Task: estimate the r²SCAN+rVV10 result for Pb2AlCl7 (Pmn21).
Answer: volume 28.5 Å3/atom

Q: What does DFT-r2SCAN give for NaMnZnAs2 (I-4m2)?
A: The volume is 21.1 Å3/atom.

In the lab, SbOF (Pnma) shows a volume of 16.62 Å³/atom (diffraction).
Task: estimate the DFT-r2SCAN result for SbOF (P2_12_12_1, #19).
Answer: volume 17.4 Å3/atom

Task: estimate the r²SCAN+rVV10 result for Bi3Te3BrCl2 (P31m, #157).
Answer: volume 33.9 Å3/atom